Simulation summary

SrCa3MgIn3 intermetallic (R-3m), ordered R-3m structure with 25% unlike-atom pairs / HSE03 / calculated band-gap energy: 0.00 eV
TaNbB3 (Amm2), +0.5% uniaxial strain along [010] / DFT (PBEsol) / calculated band-gap energy: 0.00 eV
C4H10N2O4 (Pccn) / r²SCAN+D3(BJ) / volume per atom: 8.3 Å3/atom; vs expt.: volume = 8.60 Å³/atom (293 K, diffraction)
hafnium tin telluride Hf2Sn3Te10 (P-3m1), +1% isotropic strain within the (0001) plane / rev-vdW-DF2 / volume per atom: 31.8 Å3/atom
lithium thallium oxide LiTlO (Pmmn) / rVV10 / compression modulus: 33 GPa
rhodium nickel platinum germanide Rh4Ni3PtGe4 (P-43m), at p = 3 GPa / hybrid DFT (HSE06) / volume per atom: 14.4 Å3/atom
CuAg5 intermetallic (Cmmm) / PET-OMat-S (machine-learned potential) / formation enthalpy: 0.05 eV per atom
Y3Pd2In7 intermetallic (R-3m) / MACE-MPA-0 (machine-learned potential) / compression modulus: 64 GPa
GeTe (I4/mmm) / SCAN+rVV10 / calculated band-gap energy: 0.00 eV; vs expt.: GeTe (amorphous): optical gap = 0.7 eV (amorphous)
Co2Pt2Ni3 intermetallic (R3m) / MACE-MPA-0 (machine-learned potential) / formation enthalpy: 0.02 eV per atom
CuGa2PSe2 (I-4m2) / DFT (r2SCAN) / volume per atom: 21.3 Å3/atom
FePtCuNi2 (Pm), Pm order with 43% unlike pairs / DFT (PBEsol) / density of states within about 0.4 eV of the Fermi energy: 1.130 states/eV per atom / DOS spin polarization near E_F: -42.72 % / maximum spin magnetic moment on a single atom: 2.699 μ_B / ΔE relative to the Pm ordered structure (47% unlike pairs): -1.192 meV atom⁻¹
RbSbF4 (C2) / mBJ / conduction-band effective mass: 1.68 m_e
nickel aluminum silicide Ni3Al3Si (R-3m) / PET-OMat-S (machine-learned potential) / volume per atom: 13.0 Å3/atom
titanium nickel carbide TiNiC2 (P4/nmm) / DFT (PBEsol) / density of states within about 0.2 eV of the Fermi energy: 0.407 states/eV per atom
Ag2CuNTe4 (I-42m) / OFR2 / density of states within about 0.4 eV of the Fermi energy: 0.650 states/eV per atom